DFT results

crystal  space group  case  expt.  method  remark  result
CaMg9Co2  P6/mmm  -  -  PBE  -  electronic density of states near the Fermi level (within about 0.4 eV) 0.758 states/eV per atom
L12-ordered Fe3Au  -  -  -  revPBE  -  calculated band-gap energy 0.00 eV
Rb2SBr3I3  R3m  -  -  PBEsol  -  volume per atom 34.4 Å³/atom
wurtzite magnesium monoxide  -  +0.8% axial strain in the [0001] direction  -  PBEsol  -  lowest Γ-point phonon frequency excluding acoustic modes (imaginary reported as negative) 186.5 cm-1
GaAlP2  P3m1  +2% uniaxial strain along [1-100]  -  GFN1-xTB (tight binding)  -  strain-induced change in total energy 2.752 meV per atom; uniaxial stress (tension positive) 2.016 GPa
CdMnS2  Cm  -  -  r2SCAN  -  volume per atom 23.5 Å³/atom
tetragonal caesium lead triiodide  -  -  CsPbI3 (Pnma): formation enthalpy -538.9 kJ/mol (solution calorimetry in DMSO)  PET-OMat-S (machine-learned potential)  -  ΔEf -1.15 eV per atom
Mg2SnPCl3  P4/mmm  -  -  SevenNet-l3i5 (machine-learned potential)  without LO-TO splitting  maximum zone-center phonon frequency (no LO-TO splitting) 268 cm-1
Fe2PCl  -  sheet  -  HSE06  -  total magnetic moment per atom 1.50 μ_B/atom
ZrFe6Ge6  P6/mmm  under biaxial strain of -2.4% in the (11-20) plane  -  MACE-MPA-0 (machine-learned potential)  -  strain-induced change in total energy 15.38 meV per atom; mean in-plane stress (negative in compression) -7.755 GPa
W2TeMoO12  Pmmm  -  -  PBEsol  -  calculated band-gap energy 0.17 eV
FePS3  C2/m  -  a = 5.95 Å (on the paper's own axes), density 3.1 g/cm³ (X-ray density, X-ray diffraction)  rev-vdW-DF2  not the ground state  cell length a 5.855 Å; lattice constant b 10.30 Å; c 6.533 Å; crystal density 3.232 g/cm^3; average nearest-neighbor distance 2.120 Å; β (conventional cell) 107.3 °
Co2Ge  Pnma  -  -  PBEsol  -  electronic density of states near the Fermi level (within about 0.4 eV) 1.063 states/eV per atom; spin polarization around the Fermi energy -17.15 %; maximum site-projected spin moment 0.528 μ_B
Ge2BiSb3Te8  Pm  -  -  r2SCAN  -  volume per atom 31.7 Å³/atom
K2PbO3  Cmcm  -  -  SevenNet-0 (machine-learned potential)  -  ΔEf -1.27 eV per atom
YSc4InN6  C2/m  -  -  PET-OMAD-S (machine-learned potential)  -  lowest Γ-point phonon frequency excluding acoustic modes (imaginary reported as negative) 134.0 cm-1
Fe2Co3Pt3  P-4m2  -  -  r2SCAN  -  total magnetic moment per atom 1.62 μ_B/atom
HfSiC2  P63mc  -  -  PBEsol  without LO-TO splitting  maximum zone-center phonon frequency (no LO-TO splitting) 836 cm-1
zinc blende indium monophosphide  F-43m  ε = +2% along [111], all other strain components zero  unstrained InP (F-43m): electron mass 0.077 m_e (conductivity)  r2SCAN+rVV10  -  electron effective mass 0.07 m0
PbGeSi14  P-42m  -  -  PBE  -  calculated band-gap energy 0.20 eV
Hf2TiMoSi4  Pmmm  -  -  PBE  -  electronic density of states near the Fermi level (within about 0.2 eV) 0.602 states/eV per atom
CdMn2SnO6  R3  on the lattice of CoMn2SnO6  -  PBE  -  calculated band-gap energy 0.00 eV
Sr2ScTaO6  C2/c  -  -  PBEsol  -  volume per atom 12.9 Å³/atom
CsMnGeO4  Pna2_1  -  -  PBE+U  -  maximum site-projected spin moment 3.890 μ_B
BaSrHfNbO6  F-43m  -  -  r2SCAN  -  volume per atom 13.8 Å³/atom
SbGa5P3As3  P3m1  at 4.5 GPa  -  PBEsol  -  electronic density of states near the Fermi level (within about 0.4 eV) 0.250 states/eV per atom
BeCd2ZnSe4  Pm  +1.5% biaxial strain in the (100) plane, other dimensions held  -  PBE0@PBE  -  calculated band-gap energy 2.48 eV
Th2Sn  I4/mcm  on the lattice of Th2Ge  -  PET-MAD-S 1.6 (machine-learned potential)  without LO-TO splitting  maximum zone-center phonon frequency (no LO-TO splitting) 199 cm-1
ScYAl2O6  P-3m1  -  -  PBEsol  -  cell length a 3.330 Å; c 11.45 Å; crystal density 4.286 g/cm^3; average nearest-neighbor distance 1.921 Å
NaLi2CuTiSe4  P-42m  -  -  PBE  -  electron effective mass 1.23 m0
Pb2ZrRuO6  P4/mmm  -  -  PW91  -  total magnetic moment per atom 0.15 μ_B/atom
CuAu-ordered GaP0.5As0.5  -  under biaxial strain of -0.8% in the (001) plane  unstrained GaP0.5As0.5 (alloy, F-43m): band gap 2.0 eV (300 K)  MS2  -  calculated band-gap energy 1.36 eV